First-principles data

V3O7 [#9] by r2SCAN+rVV10 -> K0 150 GPa
Fe9O14 [#14] by r2SCAN+U -> K0 203 GPa
InZnAsTe [#31] by r2SCAN+rVV10 -> K0 55 GPa
Ir13Co5Mn2 [#8] by r2SCAN -> K0 284 GPa
Hg2Pd [#123] by r2SCAN -> K0 78 GPa
TiHfCa2O6 [#14] by r2SCAN -> K0 179 GPa
NiB2 [#59] by LDA -> K0 260 GPa
CaBaSi [#189] by r2SCAN+rVV10 -> K0 34 GPa
rock-salt NaF [#225] by r2SCAN -> K0 55 GPa; vs lab value: bulk modulus 48.3 GPa (rock salt, single crystal, 298 K, adiabatic, from single-crystal elastic constants, ultrasonic pulse)
IrAgO3 [#51] by r2SCAN -> K0 147 GPa
Al3S4Cl [#5] by r2SCAN -> K0 18 GPa
TaCu2CsS4 [#40] by r2SCAN+rVV10 -> K0 27 GPa
HfB2O5 [Pbcn] by r2SCAN -> K0 83 GPa; vs lab value: HfB2O5 (P21/c): bulk modulus 223 GPa (single crystal, synchrotron single-crystal X-ray diffraction in a diamond anvil cell)
Cr2Ba3O8 [#5] by r2SCAN+U -> K0 79 GPa
Al3Ni [#12] by r2SCAN -> K0 118 GPa
Ca2Ba8Li6NF23 [#139] by r2SCAN -> K0 69 GPa
LaAg5 [P6/mmm] by r2SCAN -> K0 84 GPa
Be5Cd2Hg3Te10 [#5] by r2SCAN+rVV10 -> K0 51 GPa
Zr2NpC2N [#129] by PBEsol -> K0 212 GPa
TaN [#194] by PBEsol -> K0 364 GPa; vs lab value: TaN (phase not stated): bulk modulus 288 GPa
milotaite (PdSbSe) by r2SCAN -> K0 91 GPa
PbPt5CsTe2 [#65] by r2SCAN -> K0 48 GPa
chalcopyrite In0.5Ga0.5P by r2SCAN -> K0 77 GPa
Zn2InGa2As3Te2 [Imm2] by r2SCAN+rVV10 -> K0 61 GPa
Ta2LiB6 [#191] by r2SCAN -> K0 259 GPa
Mg2Ag3AsO6 [#193] by r2SCAN -> K0 131 GPa
Ti3ZnLi2O8 [#198] by PBEsol -> K0 125 GPa
Al11Cs3O18 [#164] by r2SCAN -> K0 104 GPa
BaGe4O9 [P-6c2] by r2SCAN -> K0 117 GPa
TlGeCl3 [Pc] by r2SCAN+rVV10 -> K0 16 GPa
Zr30In5CBi18 [#162] by r2SCAN -> K0 100 GPa
Sc9ThN10 [P4/m] by r2SCAN -> K0 199 GPa